## BeHgZn2Te4 (space group C2, #5), biaxially strained by +0.8% in the (001) plane
SevenNet-0 (machine-learned potential) results
strain energy: 0.788 meV/atom
average in-plane stress (σ_xx + σ_yy)/2 (tensile > 0): 0.542 GPa

## hafnium silicate (space group P-4m2, #115), under 5 GPa
MACE-MPA-0 (machine-learned potential) results
volume: 10.0 Å3/atom
experiment: HfSiO4 (I41/amd) at ambient pressure: volume = 10.73 Å³/atom (diffraction)

## KLiNb2O6 (space group R32, #155)
LDA results
calculated band-gap energy: 1.80 eV

## NbWIr6 (space group P-6m2, #187), uniaxial strain ε = -1% along [0001]
WC results
D(E) averaged from about 0.2 eV below to about 0.2 eV above E_F: 0.433 states/eV per atom